Simulation summary

Crystal; Symmetry; Functional; R2SCAN gap with the coupling [eV]; observed
Ca4GeSe5; I4; r2SCAN+SOC; 2.40; -
Rb3P; P63/mmc; r2SCAN+SOC; 0.25; -
Fr2CaH4; I4/mmm; r2SCAN+SOC; 3.10; -
ZnTeO4; Pnc2; r2SCAN+SOC; 1.10; -
KAg3Se2; C2/m; r2SCAN+SOC; 0.30; band gap 1.0 eV (powder, UV-vis spectroscopy)
GaAlS3; Cc; r2SCAN+SOC; 2.76; -
C14H17NO3; P-1; r2SCAN+SOC; 2.57; -
Na2BO2(OH); Pnma; r2SCAN+SOC; 4.60; -
Rb3Na3CdBr8; R-3m; r2SCAN+SOC; 3.89; -
C14H26CdN2O14S2; P-1; r2SCAN+SOC; 2.70; -
Cs2ThBrCl5; I4mm; r2SCAN+SOC; 4.79; -
NaGaOSe; Pmc21; r2SCAN+SOC; 2.76; -
Na3NbSe4; P-43m; r2SCAN+SOC; 2.63; -
Y2CdS4 thiospinel; -; r2SCAN+SOC; 1.54; -
Rb2CeAs2O6; P-3m1; r2SCAN+SOC; 1.51; -
KLa2CuS4; Cmcm; r2SCAN+SOC; 1.27; -
Al2Si2O7; C2/m; r2SCAN+SOC; 6.22; -
NaAgPtF6; P-31c; r2SCAN+SOC; 2.08; -
silver metavanadate; R-3; r2SCAN+SOC; 1.62; -
LiLaOS; P4/nmm; r2SCAN+SOC; 3.62; -
KSc(CO3)2; R-3; r2SCAN+SOC; 4.36; -
LaAlH6; R-3m; r2SCAN+SOC; 2.95; -
lithium oxybromide antiperovskite; -; r2SCAN+SOC; 5.15; -
Tl2TiCl2F4; C2/m; r2SCAN+SOC; 2.87; -
BaLaCl5; C2/c; r2SCAN+SOC; 4.38; -
K2SrCd2S4; C2/m; r2SCAN+SOC; 2.07; -
YSc2NpO8; Cmmm; r2SCAN+SOC; 0.92; -
YCdInS4; Imma; r2SCAN+SOC; 1.62; -
KSrAs; Pnma; r2SCAN+SOC; 1.77; -
Cs2In2Bi2O; C2/m; r2SCAN+SOC; 0.25; -
Na2CaZrSi2O7F2; P21/c; r2SCAN+SOC; 5.53; -
C24H22O12P4Rb2; P-1; r2SCAN+SOC; 3.23; -